HfTaO4 in P-4m2 by SevenNet-0 (machine-learned potential) -> volume 11.1 Å³/atom
CoVO4 in Cmmm by PBE -> D(E) averaged from about 0.4 eV below to about 0.4 eV above E_F 0.508 states/eV per atom
Au2Pb in Fd-3m by LDA -> volume 20.4 Å³/atom [measured: volume 20.75 Å³/atom (diffraction)]
MgZnSi2O6 in R3, +0.5% biaxial strain in the (10-10) plane by PBEsol (remark: doubtful) -> harmonic mean of the directional hole effective masses 2.190 m_e
Ga4TeSe2S in P3m1, P3m1 order with 0% unlike pairs by r²SCAN (remark: doubtful: it includes the strain energy of another functional's geometry) -> total energy minus that of the P3m1 configuration in which 25% of pairs are unlike -0.212 meV/atom
alpha-cristobalite GeO2 in P4_12_12 by MACE-MPA-0 (machine-learned potential) -> ΔE (vs. I-4m2 phase) -2.32 meV/atom
MgPd6Au in P4/mmm, +1.5% biaxial strain in the (110) plane by PBEsol -> lattice parameter a 3.913 angstrom, unit-cell parameter c 7.965 angstrom, density ρ 11.71 g/cm^3, mean nearest-neighbor separation 2.727 angstrom, shortest center-to-vertex distance in the Pd coordination polyhedron 2.727 angstrom, distance from Pd to its farthest first-shell neighbor 2.805 angstrom
TiNb3Co8 in P-4m2 by MACE-MPA-0 (machine-learned potential) (remark: without LO-TO splitting) -> highest phonon wavenumber at q = 0 (without LO–TO splitting) 331 1/cm
MgZnSeTe in R3m by PET-OMAD-S (machine-learned potential) -> c11 65.35 GPa, c12 62.10 GPa, c13 40.33 GPa, c33 95.03 GPa, c44 18.49 GPa
Mn2CoNiP2 in Pmn2_1, +4.5% biaxial strain in the (001) plane, other dimensions held by PBEsol -> mean nearest-neighbor separation 2.256 angstrom, shortest center-to-vertex distance in the Co coordination polyhedron 2.189 angstrom, distance from Co to its farthest first-shell neighbor 2.799 angstrom
Al4InN5 in R-3m by PBE (remark: doubtful: it includes the strain energy of another functional's geometry) -> formation energy per atom -0.85 eV/atom
glaserite-type K3NaCr2O8, +2% biaxial strain in the (10-10) plane, other dimensions held by PBEsol (remark: doubtful) -> harmonic mean of the directional hole effective masses 4.165 m_e
MgSc7 in P-6m2, +2.4% biaxial strain in the (0001) plane by LDA -> lattice parameter a 6.563 angstrom, unit-cell parameter c 4.956 angstrom, density ρ 3.045 g/cm^3, mean nearest-neighbor separation 3.113 angstrom, shortest center-to-vertex distance in the Mg coordination polyhedron 3.134 angstrom, distance from Mg to its farthest first-shell neighbor 3.282 angstrom
monoclinic HfO2 by PBEsol -> electron effective mass m* 1.42 m_e
B6N5P in Cm by rev-vdW-DF2 -> formation energy per atom -0.90 eV/atom
Sn2FeNbO6 in Pmm2 by PBE -> formation energy per atom -1.71 eV/atom
Nb3N2 in R-3m by PET-MAD-S 1.6 (machine-learned potential) -> volume 12.6 Å³/atom
Zr2Fe3In3Sn in P63/mcm by PBE -> formation energy per atom 0.12 eV/atom
CaZn2 in P6/mmm, -1% biaxial strain in the (0001) plane by PBE+D3(BJ) -> D(E) averaged from about 0.2 eV below to about 0.2 eV above E_F 0.667 states/eV per atom, mean Fermi velocity ⟨v_F⟩ 6.329 10⁵ m/s
K5NaS3 in P-62m by PBE -> calculated E_g^dir 1.422 eV
ZrHfO4 in P2/c by PBE -> calculated E_gap 4.13 eV
AlGaPAs in Pmc2_1 by PBEsol+D3(BJ) -> calculated E_g^dir 1.227 eV
PbZrO3 in P4mm, +2% biaxial strain in the (001) plane, other dimensions held by PBEsol -> calculated E_g^dir 2.526 eV
Au3In4Sn2 in P-3m1, P-3m1 order with 67% unlike pairs by LDA (remark: doubtful: it includes the strain energy of another functional's geometry) -> E − E(P3m1 ordering) 0.391 meV/atom